Simulation summary

Experimentally, C8H6N2O2S4 (P-1) at ambient pressure has a volume of 12.81 Å³/atom (298 K, diffraction). HSE06+D3 predicts that C8H6N2O2S4 (P-1) (at 6 GPa) has a volume of 9.9 Å³/atom.
PBEsol gives VAu4 (C2/m) (under biaxial strain of +3% in the (100) plane) a volume of 16.7 Å³/atom.
vdW-DF-C09 gives Hg2Zn2S3Te (Cm) a volume of 24.8 Å³/atom.
MACE-MPA-0 (machine-learned potential) gives Li4FeP2 (Immm) a volume of 21.0 Å³/atom.